Be2Sn2BiSb3 (C2, monoclinic) by MACE-MPA-0 (machine-learned potential) → volume 29.0 Å³/atom
KTlO2 (P-3m1, trigonal), lattice fixed to that of KInO2 by SCAN0 → calculated band gap 3.31 eV
Ti6Nb2VZn3 (Cmmm, orthorhombic), biaxially strained by +1.2% in the (001) plane by HSE06 → volume 16.3 Å³/atom
alpha-SnS (Pnma, orthorhombic), biaxially strained by -1.5% in the (001) plane by HISS → volume 25.0 Å³/atom; vs expt.: unstrained SnS (Pnma): volume = 24.19 Å³/atom (diffraction)